wurtzite CdTe, under an applied pressure of 8 GPa
functional: PET-OMAD-S (machine-learned potential)
volume per atom: 30 A^3/atom
expt.: CdTe (F-43m) at ambient pressure: volume = 34.01 Å³/atom (diffraction)